DFT results

GaAl3Sb4 (space group P-4m2)
functional: PBE+D3(BJ)
electron band mass: 0.14 m_e

zinc-blende cadmium(II) telluride, (001)-plane biaxial strain: +0.5%
functional: bond-order (force field)
volume per atom: 34.2 Å³/atom
lab value: unstrained CdTe (F-43m): volume = 34.01 Å³/atom (diffraction)

α-aluminum trihydride, 1.5 GPa
functional: GGA-PBEsol
bulk modulus K: 45 GPa
lab value: AlH3 (R-3c) at ambient pressure: bulk modulus = 47.9 GPa (298 K, DAC XRD compression)

CaCP2 (space group R-3m, no. 166)
functional: PET-OMat-S (machine-learned potential)
VRH shear modulus G: 6.02 GPa
VRH-averaged elastic modulus E: 16.91 GPa
elastic stiffness constant C11: 36.56 GPa
elastic stiffness constant C12: 18.92 GPa
elastic stiffness constant C13: 26.42 GPa
elastic stiffness constant C33: 59.34 GPa

Ta3Al5 (space group P4/mmm)
functional: r²SCAN
remark: without LO-TO splitting
highest phonon wavenumber at q = 0 (without LO–TO splitting): 332 1/cm

wurtzite ZnTe (space group P63mc), +2.4% uniaxial strain along [0001], other dimensions held
functional: DFT-LDA
E(ε) − E(0): 5.148 meV/atom
uniaxial stress (tension positive): 2.470 GPa

titanium(IV) carbide (TiC) (space group Fm-3m, no. 225), using the ZrC cell parameters
functional: GGA-PBE
bulk modulus K: 76 GPa
lab value: unstrained TiC (rock-salt, Fm-3m): bulk modulus = 242 GPa

TiCd (space group P4/nmm, no. 129)
functional: r²SCAN
remark: doubtful
mean Fermi speed: 3.889 10⁵ m/s

antiperovskite rubidium auride oxide
functional: r²SCAN
volume per atom: 33.6 Å³/atom
lab value: volume = 33.29 Å³/atom (diffraction)

HfSiC2 (space group R3m, no. 160), ε_[0001] = -2%, uniaxial
functional: r²SCAN
calculated electronic band gap: 1.61 eV

ZrPtGe (space group F-43m, no. 216)
functional: GGA-PBEsol
mass per unit volume: 10.33 g/cm3
mean nearest-neighbour distance: 2.656 Å
a: 6.134 Å
avg. NN distance at the Zr site (4 neighbors): 2.656 Å

CdZnSe2 (space group P3m1)
functional: HSE06@PBE
calculated electronic band gap: 1.64 eV
lab value: CdZnSe2 (alloy, F-43m): band gap = 2.1 eV (experimental value quoted from Adachi's 2009 compilation)

LaPb3 (space group Pm-3m)
functional: r²SCAN
average DOS within approximately ±0.4 eV of the Fermi level: 0.581 states/eV per atom

ZnO (space group F-43m), -2% biaxial strain in the (111) plane
functional: GGA-PBEsol
VRH shear modulus G: 36.26 GPa
VRH-averaged elastic modulus E: 101.1 GPa
E(ε) − E(0): 8.064 meV/atom
mean in-plane stress σ∥ (positive = tensile): -4.742 GPa
ν (Hill average): 0.395
lab value: unstrained ZnO (P63mc): Young's modulus = 123.6 GPa (single crystal, 298 K); unstrained ZnO (wurtzite, P63mc): Poisson's ratio = 0.353 (Voigt average from measured single-crystal stiffnesses); unstrained ZnO (zincite, P63mc): shear modulus = 44.2 GPa (polycrystal, 298 K, 99% dense, ultrasonic interferometry)

TiNbRu2 (space group P4/mmm, no. 123)
functional: MACE-MPA-0 (machine-learned potential)
volume per atom: 15.3 Å³/atom

Al2NP (space group R3m)
functional: PET-OMAD-S (machine-learned potential)
VRH shear modulus G: 57.81 GPa
VRH-averaged elastic modulus E: 148.5 GPa
elastic stiffness constant C11: 186.0 GPa
elastic stiffness constant C12: 69.33 GPa
elastic stiffness constant C13: 65.76 GPa
elastic stiffness constant C33: 270.8 GPa

LiGa2 (space group Fm-3m, no. 225)
functional: GGA-PBE
volume per atom: 17.9 Å³/atom

TiRu3 (space group I4/mmm, no. 139)
functional: revPBE
remark: doubtful: it includes the strain energy of another functional's geometry
enthalpy of formation: -0.14 eV atom⁻¹

rubidium hyperoxide (RbO2) (space group I4/mmm, no. 139)
functional: PBE+D3
volume per atom: 21.0 Å³/atom
lab value: volume = 21.23 Å³/atom (diffraction)

RuIrGeTi (space group P4mm, no. 99)
functional: GGA-PBEsol
remark: without LO-TO splitting
highest phonon wavenumber at q = 0 (without LO–TO splitting): 282 1/cm

rock-salt scandium(III) nitride (space group Fm-3m, no. 225)
functional: GGA-PBE
volume per atom: 11.5 Å³/atom
lab value: volume = 10.94 Å³/atom (diffraction)

wurtzite zinc monoselenide (space group P63mc, no. 186)
functional: GGA-PBEsol
volume per atom: 22.4 Å³/atom
lab value: volume = 22.39 Å³/atom (diffraction)

TiMoSi (space group I41md, no. 109)
functional: GGA-PBEsol
remark: without LO-TO splitting
highest phonon wavenumber at q = 0 (without LO–TO splitting): 412 1/cm

chalcopyrite copper aluminum selenide (space group I-42d, no. 122)
functional: DFT-LDA
calculated electronic band gap: 1.13 eV
lab value: band gap = 2.7 eV

NbRuRhCu (space group P4mm)
functional: GGA-PBEsol
volume per atom: 14.0 Å³/atom

NaCl-type strontium monoxide, (001)-plane biaxial strain: +0.75%
functional: GLLB-SC
calculated electronic band gap: 6.87 eV
lab value: unstrained SrO (Fm-3m): band gap = 5.7 eV

YLuV2O8 (space group I-4m2, no. 119)
functional: GGA-PBEsol
enthalpy of formation: -3.10 eV atom⁻¹

Ti2WAl5 (space group P4/mmm, no. 123)
functional: EAM (force field)
bulk modulus K: 91 GPa

TiGeO4 (space group Cmmm, no. 65)
functional: rigid-ion Morse (force field)
volume per atom: 9.9 Å³/atom

zinc-blende gallium monoarsenide (space group F-43m, no. 216), 2 GPa
functional: PBEsol on HSE06 bands + SOC
300 K electron mobility averaged over x, y and z: 8115 cm2/V·s
isotropically averaged hole mobility (T = 300 K): 446.5 cm2/V·s
lab value: GaAs (F-43m) at ambient pressure: hole mobility = 400 cm²/(V s) (bulk); GaAs (sphalerite, F-43m) at ambient pressure: electron mobility = 8800 cm²/(V s) (298 K)

Ru2Al3 (space group I4/mmm, no. 139)
functional: GGA-PBEsol
enthalpy of formation: -0.67 eV atom⁻¹

Nb (space group Im-3m)
functional: r²SCAN
λep: 1.575
mean free path le of conduction electrons at 300 K: 2.405 nm
lab value: electron–phonon coupling constant = 0.98 (tunnelling)